Computed values

We ran M05 on orthorhombic AlBN2 (space group Pmc2_1, orthorhombic) (at 4 GPa) and found that its calculated minimum direct energy gap is 7.153 eV.

When rhombohedral V2Sr3O8 (space group R-3m, rhombohedral) (-3% biaxial strain in the (10-10) plane) is calculated with DFT-r2SCAN, the strain perpendicular to the (10-10) plane is 3.191 %.

We ran DFT-HSE06 on orthorhombic Pd2NiTi3Ge3 (space group Amm2, orthorhombic) (+3% uniaxial strain along [100]) and found that its average volume per atom is 15.0 Å^3/atom.

When cubic GaOsNbMg (space group F-43m, cubic) is calculated with DFT-r2SCAN (remark: without LO-TO splitting), the highest-frequency Γ mode without LO–TO splitting is 333 cm^-1.

When tetragonal Ni2P (space group I4/mcm, tetragonal) (at 8 GPa) is calculated with r2SCAN+SOC, the average volume per atom is 10.8 Å^3/atom. Experimentally, Ni2P (P-62m) at ambient pressure has a volume of 11.17 Å³/atom (diffraction).

We ran HSE06+D3(BJ) on hexagonal GaTlSSe (space group P6_3mc, hexagonal) and found that its calculated minimum direct energy gap is 0.966 eV.

When CaSn2S3 (space group I4/mmm) is calculated with DFT (LDA), the frequency of the lowest Γ-point optical mode (negative values denote imaginary frequencies) is 53.99 cm^-1.

When anti-rutile Ti2N (-3% biaxial strain in the (110) plane) is calculated with DFT-HSE06, the density of states N(E) averaged over approximately EF ± 0.2 eV is 0.327 states/eV per atom, the E_strain is 38.80 meV per atom and the average of the two in-plane principal stresses (tension taken as positive) is -18.37 GPa.